tetragonal B2NAs in #115 ((001) plane strained biaxially by -1%) was studied in PBEsol, where its Voigt–Reuss–Hill shear modulus equals 178.8 GPa, its isotropic Young's modulus in the Voigt–Reuss–Hill (VRH) scheme equals 421.5 GPa, its elastic constant C11 equals 463.9 GPa, its elastic constant C12 equals 63.62 GPa, its elastic constant C13 equals 112.1 GPa and its elastic constant C33 equals 468.1 GPa. Within PET-OMAD-S (machine-learned potential), NaInO2 in R-3m is found to have a Voigt–Reuss–Hill shear modulus of 56.85 GPa, an isotropic Young's modulus in the Voigt–Reuss–Hill (VRH) scheme of 141.8 GPa, an elastic constant C11 of 216.3 GPa, an elastic constant C12 of 72.06 GPa, an elastic constant C13 of 39.59 GPa and an elastic constant C33 of 137.2 GPa. NiAs-type NiTe in #194 was studied in PET-OMat-S (machine-learned potential), where its Voigt–Reuss–Hill shear modulus equals 33.50 GPa, its isotropic Young's modulus in the Voigt–Reuss–Hill (VRH) scheme equals 89.72 GPa, its elastic constant C11 equals 144.8 GPa, its elastic constant C12 equals 78.96 GPa, its elastic constant C13 equals 64.70 GPa and its elastic constant C33 equals 132.7 GPa. As measured, KBr (Fm-3m) at ambient pressure has a C11 of 35 GPa (single crystal, 298 K, adiabatic) and a C12 of 5.6 GPa (single crystal, 298 K, adiabatic). As measured, KBr (NaCl structure, Fm-3m) at ambient pressure has a C44 of 5.1 GPa (298 K, adiabatic). As measured, KBr (cubic, Fm-3m) at ambient pressure has a Young's modulus of 26.9 GPa (single crystal). As measured, KBr (rock salt, Fm-3m) at ambient pressure has a shear modulus of 7.86 GPa (300 K, Hill average of single-crystal constants, ultrasonic pulse). rock-salt KBr (pressure: 6 GPa) was studied in PBE, where its Voigt–Reuss–Hill shear modulus equals 11.07 GPa, its isotropic Young's modulus in the Voigt–Reuss–Hill (VRH) scheme equals 30.33 GPa, its elastic constant C11 equals 94.14 GPa, its elastic constant C12 equals 11.40 GPa and its elastic constant C44 equals 2.54 GPa. Measurements on Pd (Fm-3m) find a shear modulus of 43 GPa (polycrystal, coarse-grained, fully dense), a Young's modulus of 121 GPa (fcc, 293 K, dynamic), a C11 of 227 GPa (fcc, 300 K), a C12 of 176 GPa (fcc, 298 K), a C44 of 71.7 GPa (at room temperature, on a single crystal) and a Poisson's ratio of 0.393 (polycrystal, 291 K, pure, cast). Within PBEsol, Pd in Fm-3m is found to have a Voigt–Reuss–Hill shear modulus of 52.08 GPa, an isotropic Young's modulus in the Voigt–Reuss–Hill (VRH) scheme of 144.2 GPa, an elastic constant C11 of 246.3 GPa, an elastic constant C12 of 188.4 GPa, an elastic constant C44 of 77.19 GPa and a Voigt-Reuss-Hill Poisson ratio ν_VRH of 0.384. Within PBEsol, trigonal GaBPSb in #156 ((0001) plane strained biaxially by +4.5%) is found to have a Voigt–Reuss–Hill shear modulus of 57.68 GPa, an isotropic Young's modulus in the Voigt–Reuss–Hill (VRH) scheme of 132.7 GPa, an elastic constant C11 of 140.2 GPa, an elastic constant C12 of 19.30 GPa and an elastic constant C13 of 13.03 GPa. tetragonal NiPtCu2 intermetallic in #139 was studied in EAM (force field), where its Voigt–Reuss–Hill shear modulus equals 59.06 GPa, its isotropic Young's modulus in the Voigt–Reuss–Hill (VRH) scheme equals 159.8 GPa, its elastic constant C11 equals 223.6 GPa, its elastic constant C12 equals 168.7 GPa, its elastic constant C13 equals 155.8 GPa and its elastic constant C33 equals 218.7 GPa. Within PET-OMAD-S (machine-learned potential), CaPd2Ge2 in I4/mmm is found to have a Voigt–Reuss–Hill shear modulus of 29.15 GPa, an isotropic Young's modulus in the Voigt–Reuss–Hill (VRH) scheme of 79.10 GPa, an elastic constant C11 of 138.6 GPa, an elastic constant C12 of 47.39 GPa, an elastic constant C13 of 79.04 GPa and an elastic constant C33 of 150.4 GPa. tetragonal YScN2 (yttrium scandium nitride) in #123 was studied in PBEsol, where its Voigt–Reuss–Hill shear modulus equals 140.9 GPa, its isotropic Young's modulus in the Voigt–Reuss–Hill (VRH) scheme equals 337.6 GPa, its maximum phonon frequency at Γ (simulation cell) equals 524.9 cm^-1, its Voigt-Reuss-Hill Poisson ratio ν_VRH equals 0.198, its polycrystalline P-wave velocity equals 8.455 km/s and its speed of sound (shear waves, polycrystal) equals 5.189 km/s. TiVMoC2 in R3m was studied in PET-OMat-S (machine-learned potential), where its Voigt–Reuss–Hill shear modulus equals 117.2 GPa, its isotropic Young's modulus in the Voigt–Reuss–Hill (VRH) scheme equals 299.6 GPa, its elastic constant C11 equals 427.4 GPa, its elastic constant C12 equals 112.5 GPa, its elastic constant C13 equals 139.3 GPa and its elastic constant C33 equals 391.1 GPa. Within PET-OMAD-S (machine-learned potential), cubic NbW intermetallic in #221 is found to have a Voigt–Reuss–Hill shear modulus of 62.76 GPa, an isotropic Young's modulus in the Voigt–Reuss–Hill (VRH) scheme of 171.7 GPa, a maximum phonon frequency at Γ (simulation cell) of 234.5 cm^-1, a ΔH_mix from the Im-3m end members Nb and W of -19.37 meV per atom, a Voigt-Reuss-Hill Poisson ratio ν_VRH of 0.368 and a polycrystalline P-wave velocity of 4.647 km/s. Within PET-MAD-S 1.6 (machine-learned potential), hexagonal SrCdSi (strontium cadmium silicide) in #187 is found to have a Voigt–Reuss–Hill shear modulus of 31.10 GPa, an isotropic Young's modulus in the Voigt–Reuss–Hill (VRH) scheme of 75.91 GPa, an elastic constant C11 of 118.5 GPa, an elastic constant C12 of 33.91 GPa, an elastic constant C13 of 19.94 GPa and an elastic constant C33 of 55.33 GPa.